DFT results

Compound & Space group & Case & Method & Calculated band gap [eV] & measured \\
\hline
Sr$_2$ZnO$_3$ (strontium zinc oxide) & Immm & - & HSE & 2.4 & - \\
AgHSe & Aem2 & - & DFT-LDA & 0.5 & - \\
ZrTiV$_2$N$_2$ (zirconium titanium vanadium nitride) & Pm & - & HSE & 0.0 & - \\
CoNi3 & R-3m & +2.4% biaxial strain in the (0001) plane, other dimensions held & r2SCAN+rVV10 & 0.0 & - \\
MgHg5Se4Te2 & P31m & - & r2SCAN+D3(BJ) & 0.0 & - \\
La$_2$TaNbS$_8$ (lanthanum tantalum niobium sulfide) & C2 & - & RS-DDH & 1.2 & - \\
Cd$_5$SeTe$_4$ & R3m & -3% (0001) biaxial strain, out-of-plane dimension fixed & r2SCAN0 & 2.2 & unstrained Cd5SeTe4 (alloy, F-43m): band gap 1.43 eV (photoluminescence) \\
PbHgBr$_2$I$_2$ & C2/m & - & rVV10 & 0.9 & - \\
alpha-Pt$_2$Si & - & - & rev-vdW-DF2 & 0.0 & - \\
Pb$_4$S$_2$SeTe & I$\bar{4}$m2 & at 1.5 GPa & HSE & 0.4 & - \\
C15 LaNi$_2$ & Fd$\bar{3}$m & - & LDA (VWN) & 0.0 & LaNi2 (phase not stated): band gap 0 eV (a metal, no gap) \\
Ag & - & +1.5% equibiaxial strain in (111) & HSE & 0.0 & unstrained Ag (Fm-3m): band gap 0 eV (a metal, no gap) \\
Nb-In compound Nb$_3$In & Cmmm & - & HSE & 0.0 & Nb3In (Pm-3n): band gap 0 eV (a metal, no gap) \\
AlNb$_2$GaSb$_2$ (aluminum niobium gallium antimonide) & P$\bar{4}$m2 & - & HSE & 0.0 & - \\
Ba$_2$SeTe & P4/mmm & - & N12 & 1.7 & - \\
BaTa$_2$O$_6$ (barium tantalum oxide) & C2/m & - & HSE & 5.6 & BaTa2O6 (orthorhombic): band gap 4.1 eV \\
BaBiO$_2$I & I4mm & strained +6.75% in shear between [100] and [001] & GGA-PBEsol & 2.0 & - \\
Sc-Cu-Sn compound Sc$_2$CuSn & F$\bar{4}$3m & - & GGA-PBEsol & 0.0 & - \\
Cu2HgSiSe2Te2 & C2 & - & GW (G0W0 from r2SCAN) & 0.4 & - \\
Sc-Ir-Ag compound ScIrAg$_6$ & Fm$\bar{3}$m & - & r2SCAN+SOC & 0.0 & - \\
Ir-Pt compound Ir$_5$Pt & P4/mmm & - & HSE & 0.0 & - \\
CdZn$_2$S$_2$Se & C222 & - & r²SCAN & 1.4 & - \\
CoC$_2$N$_2$S$_2$ & C2/m & - & MVS & 0.4 & band gap 3.2 eV (powder, diffuse reflectance) \\
Ta-Nb compound TaNb$_4$ & I4/mmm & in the unit cell of TaMo$_4$ & mBEEF & 0.0 & - \\